Simulation summary

Sc$_2$N [I4$_1$/amd] was studied in DFT-PBEsol, where its formation energy equals -1.36 eV/atom.
Within OFR2, BaCdGe [P63/mmc] (remark: doubtful: it includes the strain energy of another functional's geometry) is found to have a formation energy of -0.54 eV/atom.
LiSi [P3m1] was studied in RPA@r2SCAN, where its formation energy equals -0.08 eV/atom. When LiSi (I41/a) is measured, the formation enthalpy is -36.61 kJ/mol (powder, 298 K).
Within DFT-HSE06, CoCu$_2$Al [Pmmm] (remark: doubtful: it includes the strain energy of another functional's geometry) is found to have a formation energy of 0.00 eV/atom.
Within PET-OMAD-S (machine-learned potential), SnGe$_8$C [R3m] is found to have a formation energy of 0.31 eV/atom.
Mg3Cd3S4Se2 [P4mm] was studied in BEEF-vdW, where its formation energy equals -0.95 eV/atom.
HfPtPdAu [I$\bar{4}$m2] was studied in DFT-PBEsol, where its formation energy equals -0.84 eV/atom.
Mg3Ta2NbPt6 [Cmmm] was studied in DFT-PBEsol, where its formation energy equals -0.76 eV/atom.
CoNi$_2$Cu [R$\bar{3}$m] was studied in rev-vdW-DF2 (remark: doubtful: it includes the strain energy of another functional's geometry), where its formation energy equals 0.02 eV/atom.
OsGaTl [I4mm] was studied in DFT-r2SCAN, where its formation energy equals 0.45 eV/atom.
InSe [I4/mmm] was studied in HSE06+D3(BJ) (remark: doubtful: it includes the strain energy of another functional's geometry), where its formation energy equals -0.58 eV/atom. In the lab, InSe (rhombohedral, R3m) shows a formation enthalpy of -118 kJ/mol, or -0.6115 eV/atom (298 K).
Within MACE-MPA-0 (machine-learned potential), PdNi$_2$AgIn$_2$ [Cmmm] is found to have a formation energy of -0.06 eV/atom.
GeSi$_4$C$_5$ [R3m] was studied in DFT-PBEsol, where its formation energy equals -0.13 eV/atom.
Within r2SCAN+SOC, V$_2$PdGa [P4/mmm] is found to have a formation energy of -0.30 eV/atom.
Within DFT-HSE06, CaZrCu$_2$ [P4/mmm] (remark: doubtful: it includes the strain energy of another functional's geometry) is found to have a formation energy of -0.03 eV/atom.
Within MACE-MPA-0 (machine-learned potential), Zr$_3$AgZn$_2$ [P4mm] is found to have a formation energy of -0.17 eV/atom.
Al$_2$SSe$_2$ [C2/m] was studied in DFT (LDA), where its formation energy equals -0.96 eV/atom.
Within RPA@r2SCAN, LiCu$_3$ [Pm$\bar{3}$m] is found to have a formation energy of -0.02 eV/atom.
Be$_3$HgS$_4$ [Cmmm] was studied in DFT-PBEsol, where its formation energy equals -0.33 eV/atom.
Within DFT (LDA), Ir$_5$InAl$_4$ [P4/mmm] (remark: doubtful: it includes the strain energy of another functional's geometry) is found to have a formation energy of -0.78 eV/atom.
V$_3$Pd$_4$ [P6/mmm] was studied in DFT-HSE06, where its formation energy equals -0.23 eV/atom.
Within DFT (LDA), Y$_2$AuO$_2$ [I4/mmm] is found to have a formation energy of -2.90 eV/atom.
Within DFT-PBEsol, Cs$_2$La$_2$ZnCdTe$_6$ [Amm2] is found to have a formation energy of -1.12 eV/atom.
Ce$_2$Co$_2$Si$_3$Ge$_3$ [C2] was studied in DFT-HSE06, where its formation energy equals -0.56 eV/atom.